{"compound": "InCsCl4", "space_group": "Pnma, orthorhombic", "method": "r2SCAN+rVV10", "mean atomic volume [Å^3/atom]": 34}
{"compound": "KNaMg2F6", "space_group": "Amm2", "method": "r2SCAN", "mean atomic volume [Å^3/atom]": 12}
{"compound": "NiNaSe", "space_group": "P4/nmm, tetragonal", "method": "r2SCAN", "mean atomic volume [Å^3/atom]": 18}
{"compound": "Bi4O7", "space_group": "Pna21, orthorhombic", "expt.": "Bi4O7 (P-1): volume = 15.47 Å³/atom (diffraction)", "method": "r2SCAN+rVV10", "mean atomic volume [Å^3/atom]": 15}
{"compound": "Ga3Na", "space_group": "I-4m2, tetragonal", "method": "r2SCAN", "mean atomic volume [Å^3/atom]": 23}
{"compound": "NiDy2As2", "space_group": "R-3m, rhombohedral", "method": "r2SCAN", "mean atomic volume [Å^3/atom]": 20}
{"compound": "Ti2ZrBa3O9", "space_group": "Cm, monoclinic", "method": "r2SCAN+rVV10", "mean atomic volume [Å^3/atom]": 13}
{"compound": "TiO(SO4)", "space_group": "Cc", "expt.": "TiO(SO4) (Pnma): volume = 12.95 Å³/atom (298 K, diffraction)", "method": "r2SCAN+D4", "mean atomic volume [Å^3/atom]": 12}
{"compound": "Be4ZnS5", "space_group": "I-4, tetragonal", "method": "HSE06", "mean atomic volume [Å^3/atom]": 15}
{"compound": "TiCu4Te4", "space_group": "P-43m, cubic", "method": "HSE06", "mean atomic volume [Å^3/atom]": 24}
{"compound": "BeNa3F5", "space_group": "P4/nmm, tetragonal", "method": "r2SCAN", "mean atomic volume [Å^3/atom]": 12}
{"compound": "Sn3Cu2Mg3", "space_group": "Amm2, orthorhombic", "method": "r2SCAN", "mean atomic volume [Å^3/atom]": 21}
{"compound": "RbBF4", "space_group": "F-43m, cubic", "expt.": "RbBF4 (Pnma): volume = 15.61 Å³/atom (diffraction)", "method": "r2SCAN", "mean atomic volume [Å^3/atom]": 17}
{"compound": "Ta2CaO6", "space_group": "P-31m, trigonal", "expt.": "Ta2CaO6 (Pnma): volume = 12.41 Å³/atom (diffraction)", "method": "HSE06", "mean atomic volume [Å^3/atom]": 13}
{"compound": "SrCd2Sb2", "space_group": "P-3m1", "expt.": "volume = 30.04 Å³/atom (diffraction)", "method": "r2SCAN+rVV10", "mean atomic volume [Å^3/atom]": 30}
{"compound": "Pb2RbCsF6", "space_group": "Amm2, orthorhombic", "method": "r2SCAN", "mean atomic volume [Å^3/atom]": 22}